First-principles data

According to r²SCAN, cubic Sr$_{2}$AlNbO$_{6}$ (Fm$\bar{3}$m, no. 225) (+0.5% biaxial strain in the (110) plane) (remark: without LO-TO splitting) has a highest phonon wavenumber at q = 0 (without LO–TO splitting) of 841 cm-1.
According to r²SCAN, monoclinic PbCd$_{3}$S$_{4}$ (Cm, no. 8) (+1% biaxial strain in the (100) plane) (remark: without LO-TO splitting) has a highest phonon wavenumber at q = 0 (without LO–TO splitting) of 303 cm-1.
At the LDA level, MoBr6 (R-3) (at 8 GPa) (remark: without LO-TO splitting) shows a highest phonon wavenumber at q = 0 (without LO–TO splitting) of 266 cm-1.
According to SOGGA, tetragonal HfPd (P4/nmm, no. 129) (remark: without LO-TO splitting) has a highest phonon wavenumber at q = 0 (without LO–TO splitting) of 162 cm-1.
According to r²SCAN, orthorhombic Cu$_{6}$SnWSe$_{4}$S$_{4}$ (Imm2, no. 44) (remark: without LO-TO splitting) has a highest phonon wavenumber at q = 0 (without LO–TO splitting) of 427 cm-1.
At the PET-MAD-S 1.6 (machine-learned potential) level, tetragonal RbIF (I4/mmm, no. 139) (remark: without LO-TO splitting) shows a highest phonon wavenumber at q = 0 (without LO–TO splitting) of 280 cm-1.
According to r²SCAN, CdZn2In2O6 (R3m) (at 2.5 GPa) (remark: without LO-TO splitting) has a highest phonon wavenumber at q = 0 (without LO–TO splitting) of 693 cm-1.
According to PET-OMAD-S (machine-learned potential), tetragonal Pd$_{2}$Si (I4/mmm, no. 139) (remark: without LO-TO splitting) has a highest phonon wavenumber at q = 0 (without LO–TO splitting) of 308 cm-1.
According to HSE, Ta4Nb (R-3m) (remark: without LO-TO splitting) has a highest phonon wavenumber at q = 0 (without LO–TO splitting) of 173 cm-1.
In experiments on Cu3PS4 (Pmn21), the highest zone-centre phonon is 539 cm⁻¹ (298 K, A' mode, IR and Raman). According to r²SCAN, Cu3PS4 (Pmn21) (remark: without LO-TO splitting) has a highest phonon wavenumber at q = 0 (without LO–TO splitting) of 497 cm-1.
According to HSE, cubic Ni$_{7}$Ge (Fm$\bar{3}$m, no. 225) (+3.6% biaxial strain in the (001) plane) (remark: doubtful; without LO-TO splitting) has a highest phonon wavenumber at q = 0 (without LO–TO splitting) of 295 cm-1.
According to GGA-PBEsol, Ga7P3AsSb3 (R3m) (remark: without LO-TO splitting) has a highest phonon wavenumber at q = 0 (without LO–TO splitting) of 353 cm-1.
At the PET-OMat-S (machine-learned potential) level, rhombohedral TiAlH$_{6}$ (R$\bar{3}$, no. 148) (on the lattice of CrAlH6) (remark: without LO-TO splitting) shows a highest phonon wavenumber at q = 0 (without LO–TO splitting) of 1893 cm-1.
According to GGA-PBEsol, YbNi4Cd (F-43m) (-3% biaxial strain in the (111) plane) (remark: without LO-TO splitting) has a highest phonon wavenumber at q = 0 (without LO–TO splitting) of 352 cm-1.
Experiment gives Mg2As2O7 (C2/m) at ambient pressure a highest zone-centre phonon of 1006 cm⁻¹ (powder, highest infrared absorption maximum). At the PBEsol0 level, Mg2As2O7 (C2/m) (at 15 GPa) (remark: without LO-TO splitting) shows a highest phonon wavenumber at q = 0 (without LO–TO splitting) of 1132 cm-1.
According to HSE12, tetragonal PdIn$_{2}$ (I4/mcm, no. 140) (remark: doubtful: differences from other cells or methods may come from unequal k-meshes, smearings or other settings; without LO-TO splitting) has a highest phonon wavenumber at q = 0 (without LO–TO splitting) of 194 cm-1.
At the SevenNet-l3i5 (machine-learned potential) level, W2NbHfN4 (#156) (remark: without LO-TO splitting) shows a highest phonon wavenumber at q = 0 (without LO–TO splitting) of 707 cm-1.
According to GGA-PBEsol, fluorite-type NiSi$_{2}$ (+2% biaxial strain in the (001) plane) (remark: without LO-TO splitting) has a highest phonon wavenumber at q = 0 (without LO–TO splitting) of 360 cm-1.
At the GGA-PBEsol level, rhombohedral Ti$_{2}$InN (R3m, no. 160) (on the lattice of Hf2InN) (remark: without LO-TO splitting) shows a highest phonon wavenumber at q = 0 (without LO–TO splitting) of 514 cm-1.
According to r2SCAN+D3(BJ), monoclinic RuSe$_{2}$ (C2/m, no. 12) (remark: without LO-TO splitting) has a highest phonon wavenumber at q = 0 (without LO–TO splitting) of 327 cm-1.
At the HSEsol level, monoclinic ordered Si$_{0.5}$Sn$_{0.25}$Ge$_{0.25}$ (Cc, no. 9) (+1% uniaxial strain along [001]) (remark: without LO-TO splitting) shows a highest phonon wavenumber at q = 0 (without LO–TO splitting) of 493 cm-1.
At the r²SCAN level, orthorhombic BaAg$_{2}$SnTe$_{4}$ (I222, no. 23) (remark: without LO-TO splitting) shows a highest phonon wavenumber at q = 0 (without LO–TO splitting) of 186 cm-1.
According to SOGGA, cubic CaMgScIn (F$\bar{4}$3m, no. 216) (remark: without LO-TO splitting) has a highest phonon wavenumber at q = 0 (without LO–TO splitting) of 234 cm-1.
According to GGA-PBEsol, orthorhombic NiO$_{2}$F (C222$_{1}$, no. 20) (remark: without LO-TO splitting) has a highest phonon wavenumber at q = 0 (without LO–TO splitting) of 1075 cm-1.
According to PET-OMat-S (machine-learned potential), rhombohedral Sn$_{4}$S$_{6}$SeTe (R3m, no. 160) (remark: without LO-TO splitting) has a highest phonon wavenumber at q = 0 (without LO–TO splitting) of 288 cm-1.
According to vdW-DF2, tetragonal AgCuAl$_{2}$Se$_{4}$ (I$\bar{4}$, no. 82) (remark: without LO-TO splitting) has a highest phonon wavenumber at q = 0 (without LO–TO splitting) of 327 cm-1.
According to r²SCAN, orthorhombic FeB (Cmcm, no. 63) (+1.2% biaxial strain in the (001) plane) (remark: without LO-TO splitting) has a highest phonon wavenumber at q = 0 (without LO–TO splitting) of 821 cm-1.
At the r²SCAN level, CoSnCl5F (P1) (at 1 GPa) (remark: without LO-TO splitting) shows a highest phonon wavenumber at q = 0 (without LO–TO splitting) of 418 cm-1.
According to PET-OMat-S (machine-learned potential), trigonal Pb$_{7}$Ge$_{4}$Si (P3m1, no. 156) (remark: without LO-TO splitting) has a highest phonon wavenumber at q = 0 (without LO–TO splitting) of 294 cm-1.
At the HSE level, trigonal YInGa (P3m1, no. 156) (remark: doubtful: it relaxed to a cell whose proportions differ from the given one's by over 8%; without LO-TO splitting) shows a highest phonon wavenumber at q = 0 (without LO–TO splitting) of 206 cm-1.
At the GGA-PBEsol level, rhombohedral NaIrF$_{6}$ (R$\bar{3}$m, no. 166) (remark: without LO-TO splitting) shows a highest phonon wavenumber at q = 0 (without LO–TO splitting) of 654 cm-1.
At the r²SCAN level, rhombohedral Hf$_{2}$ZnN (R$\bar{3}$m, no. 166) (remark: without LO-TO splitting) shows a highest phonon wavenumber at q = 0 (without LO–TO splitting) of 528 cm-1.